Computed values

tetragonal BaNbMnAs2 in I-4m2; GGA-PBEsol; volume: 21.7 Å³/atom
trigonal CdHgZn2S4 in P3m1, -1.2% biaxial strain parallel to (0001); GGA-PBEsol; energy relative to the unstrained cell: 2.462 meV/atom; mean in-plane stress, positive in tension: -1.352 GPa
4H-silver, uniaxial strain ε = +1.5% along [1-100]; MACE-MPA-0 (machine-learned potential); energy relative to the unstrained cell: 0.911 meV/atom; uniaxial stress, positive in tension: 1.068 GPa
orthorhombic WMoIrPt in Pmm2, uniaxial strain ε = +2% along [001]; r²SCAN; lattice constant a: 2.745 Å; lattice constant b: 4.446 Å; lattice constant c: 4.978 Å; density: 18.23 g/cm³; mean distance to the nearest neighbour: 2.735 Å; shortest distance from Mo to its first shell of neighbours: 2.729 Å
trigonal GeSi4C5 in P3m1; PET-MAD-S 1.6 (machine-learned potential); lowest optical phonon at the zone centre (negative if imaginary): 132.8 cm⁻¹
orthorhombic In3GaAs3Bi in Amm2; r²SCAN+D4; volume: 29.1 Å³/atom
In2GaSb3Te9, two-dimensional structure; GGA-PBE (remark: doubtful); ionization energy: 4.71 eV
YGaO3 in C2/m; GGA-PBEsol; density: 5.225 g/cm³; mean distance to the nearest neighbour: 1.950 Å; lattice constant a: 12.73 Å; lattice constant b: 3.585 Å; lattice constant c: 5.778 Å; β of the conventional cell: 95.22 °
orthorhombic Pb2SSe in Amm2; revTPSS (remark: doubtful: it includes the strain energy of another functional's geometry); formation energy: -0.52 eV/atom
Co3PtGeSi3 in R3, +2.4% biaxial strain in the (0001) plane; RPBE; density of states within about 0.2 eV of the Fermi level: 0.480 states/eV per atom
tetragonal K2Zn6O7 in P42/mnm, -2.4% equibiaxial strain in (001), other strain components zero; r²SCAN; mean in-plane stress, positive in tension: -5.925 GPa
rhombohedral Li2FeNi3O8 in R-3m, +2.25% equibiaxial strain in (0001), other strain components zero; SevenNet-l3i5 (machine-learned potential); energy relative to the unstrained cell: 8.072 meV/atom; mean in-plane stress, positive in tension: 5.567 GPa
rock-salt zirconium nitride, +3% [001] uniaxial strain, lateral dimensions fixed; r²SCAN; density of states at the Fermi level: 0.340 states/eV per atom; mean Fermi velocity: 9.982 10⁵ m/s; energy relative to the unstrained cell: 16.60 meV/atom; uniaxial stress, positive in tension: 13.91 GPa
hexagonal Co3Ge2 in P-6m2; r²SCAN; density of states within about 0.2 eV of the Fermi level: 0.968 states/eV per atom; spin polarisation near the Fermi level: -58.21 %; largest spin moment on one atom: 1.372 μB
monoclinic InAl7P5As3 in Cm; vdW-DF-C09; formation energy: -0.50 eV/atom
GaAl4As5 in Imm2, -0.5% uniaxial strain along [001]; LDA; lattice constant a: 3.998 Å; lattice constant b: 19.97 Å; lattice constant c: 5.605 Å; density: 4.098 g/cm³; mean distance to the nearest neighbour: 2.438 Å; shortest distance from Al to its first shell of neighbours: 2.441 Å
HfZr in P-6m2, +3% biaxial strain in the (0001) plane, other dimensions held; GGA-PBEsol; lowest optical phonon at the zone centre (negative if imaginary): 85.00 cm⁻¹
trigonal TaTi2C2N in P-3m1; PET-OMAD-S (machine-learned potential); shear modulus (Hill average): 171.2 GPa; Young's modulus (Hill average): 423.1 GPa; elastic constant C11: 479.8 GPa; elastic constant C12: 147.0 GPa; elastic constant C13: 171.2 GPa; elastic constant C33: 461.7 GPa
monoclinic ZnSnSi2O7 in C2; GGA-PBE; formation energy: -2.09 eV/atom
tetragonal strontium titanate in I4/mcm, uniaxial strain ε = +2% along [001]; GGA-PBEsol; volume: 11.9 Å³/atom; vs lab value: unstrained SrTiO3 (I4/mcm): volume = 11.84 Å³/atom (diffraction)
MgZn3O4 in P3m1, +1.5% uniaxial strain along [0001]; LDA; theoretical smallest direct gap: 1.076 eV; vs lab value: MgZn3O4 (alloy, P63mc): band gap = 3.83 eV (film, optical absorption)
orthorhombic ZrTa3Si4 in Pmmm; LDA (remark: doubtful: it includes the strain energy of another functional's geometry); formation energy: -0.35 eV/atom
orthorhombic BSi2N in Pmm2; GGA-PBE; formation energy: 0.05 eV/atom
hexagonal Sn3Si3P8 in P-6; PET-OMat-S (machine-learned potential); volume: 25.6 Å³/atom